| Formula | Symmetry | Case | Theory | Result | observed |
|---|---|---|---|---|---|
| monoclinic GaAlAs<sub>2</sub> | #5 | - | DFT-PBE | density 4.328 g/cm³; mean distance to the nearest neighbour 2.483 Å; lattice constant a 5.742 Å; lattice constant b 17.22 Å; lattice constant c 5.742 Å; β of the conventional cell 90.00 ° | - |
| CuS | P42/mmc | +1% biaxial strain in the (001) plane | revPBE | density of states within about 0.2 eV of the Fermi level 0.423 states/eV per atom; mean Fermi velocity 5.824 10⁵ m/s; energy relative to the unstrained cell 1.015 meV/atom; mean in-plane stress, positive in tension 0.838 GPa | - |
| rhombohedral NiAg | #166 | under uniaxial strain of +1% in the [0001] direction | SevenNet-l3i5 (machine-learned potential) | energy relative to the unstrained cell 0.726 meV/atom; uniaxial stress, positive in tension 1.571 GPa | - |
| tetragonal Hg<sub>2</sub>SnSe<sub>4</sub> | #82 | - | MACE-MPA-0+D3(BJ) (machine-learned potential) | volume 28.2 Å³ per atom | volume = 27.55 Å³/atom (diffraction) |
| cubic AgCuPtSn | #216 | - | rSCAN | density of states within about 0.2 eV of the Fermi level 0.321 states/eV per atom; mean Fermi velocity 10.33 10⁵ m/s | - |
| hexagonal Ti<sub>4</sub>GaC<sub>2</sub>Bi | #187 | under uniaxial strain of +1.5% in the [0001] direction | RPBE | volume 15.4 Å³ per atom | - |
| rhombohedral Zr<sub>3</sub>Si<sub>3</sub>N<sub>8</sub> | #146 | ε<sub>biax</sub> = -3% in the (0001) plane | DFT-PBEsol | strain normal to the (0001) plane 1.744 % | - |
| 2H-gallium antimonide | - | ε<sub>biax</sub> = -1% in the (0001) plane | DFT-PBEsol | energy relative to the unstrained cell 2.323 meV/atom; mean in-plane stress, positive in tension -1.265 GPa | - |
| orthorhombic LaCuZn | #44 | - | DFT (LDA) | density of states within about 0.2 eV of the Fermi level 0.770 states/eV per atom | - |
| rhombohedral Mn<sub>2</sub>NiAuSb<sub>2</sub> | #160 | ε<sub>biax</sub> = +0.5% in the (0001) plane | PET-OMat-S (machine-learned potential) | energy relative to the unstrained cell 0.386 meV/atom; mean in-plane stress, positive in tension 0.655 GPa | - |
| tetragonal Ga<sub>2</sub>Al<sub>2</sub>PAs<sub>3</sub> | #115 | ε<sub>biax</sub> = +1% in the (001) plane | DFT-r2SCAN | static dielectric constant 11.6 | - |
| tetragonal Cs<sub>2</sub>PbZnBr<sub>6</sub> | #123 | - | DFT-r2SCAN | volume 36.2 Å³ per atom | - |
| HfVSe<sub>2</sub>Te<sub>2</sub> | - | two-dimensional crystal | PET-OMat-S (machine-learned potential) | formation energy -0.77 eV per atom | - |
| monoclinic Ga<sub>4</sub>Te<sub>2</sub>SeS | #8 | - | PBE+D3(BJ) | mean distance from the Ga site to its 4 nearest neighbours 2.522 Å | - |
| rhombohedral CuScF<sub>4</sub> | #166 | - | DFT-PBE | mean electron effective mass 0.60 electron masses | - |
| trigonal PdPtSbBi | #156 | - | MACE-MPA-0 (machine-learned potential) | elastic constant C44 25.09 GPa | - |
| SnWO5 | Pm | -0.75% biaxial strain in the (001) plane | DFT-PBEsol | lattice constant a 3.766 Å; lattice constant b 3.750 Å; lattice constant c 6.726 Å; density 6.739 g/cm³; mean distance to the nearest neighbour 1.895 Å; shortest distance from Sn to its first shell of neighbours 1.953 Å | - |
| TaWTe4 | P-6m2 | - | DFT-PBEsol | density of states within about 0.2 eV of the Fermi level 0.541 states/eV per atom | - |
| trigonal ZrSSe | #156 | - | PET-OMat-S+D3(BJ) (machine-learned potential) | bulk modulus 40 GPa | - |
| tetragonal Al<sub>2</sub>PSb | #115 | under uniaxial strain of +1.2% in the [100] direction | r²SCAN+SOC | calculated smallest direct gap 0.778 eV | - |
| orthorhombic Ni<sub>5</sub>Al<sub>3</sub> | #65 | - | DFT-PBE | calculated band gap 0.00 eV | - |
| rhombohedral Be<sub>3</sub>MnAu<sub>3</sub>Hg | #146 | (0001) in-plane biaxial strain of +3%, no out-of-plane cell relaxation | PET-OMat-S (machine-learned potential) | energy relative to the unstrained cell 17.64 meV/atom; mean in-plane stress, positive in tension 5.838 GPa | - |
| Ga6PAs5 | P3m1 | - | PBE0@PBE | calculated smallest direct gap 2.019 eV | - |
| BaMgC2O6 | R-3c | - | DFT-PBE | lattice constant a 5.056 Å; lattice constant c 34.37 Å; density 3.688 g/cm³; mean distance to the nearest neighbour 1.525 Å; shortest distance from O to its first shell of neighbours 1.298 Å; longest distance from O to its first shell of neighbours 1.298 Å | a = 5.021, c = 33.581 Å (single crystal, 293 K, single-crystal X-ray diffraction); BaMgC2O6 (norsethite, R32): density = 3.838 g/cm³ (powder, X-ray density) |